GGA-PBE predicts that NiFe in P-6m2 has a magnetic moment of 1.5 μB per atom. In experiments on Fe0.5Ni0.5 (alloy, Fm-3m), the saturation moment per atom is 1.65 μB (magnetisation).
r²SCAN predicts that tetragonal TiScLa$_{2}$O$_{6}$ in No. 123 (at 4.5 GPa) (remark: doubtful) has a magnetic moment of 0.1 μB per atom.
rSCAN gives an atomically thin sheet of Ni$_{2}$AsI a magnetic moment of 0.4 μB per atom.
rev-vdW-DF2 predicts that tetragonal Pt$_{2}$Co$_{3}$Fe$_{5}$ in No. 123 has a magnetic moment of 2.0 μB per atom.
LDA+U gives cubic CoLi$_{4}$F$_{7}$ in No. 216 a magnetic moment of 0.3 μB per atom.
GGA-PBEsol predicts that tetragonal NiCoRu in No. 107 (remark: doubtful) has a magnetic moment of 0.4 μB per atom.
r²SCAN gives tetragonal PdPtFe$_{2}$ in No. 139 a magnetic moment of 1.8 μB per atom.
r²SCAN+rVV10 gives rhombohedral MnSbS$_{3}$ in No. 148 (-0.8% biaxial strain in the (0001) plane) a magnetic moment of 0.0 μB per atom.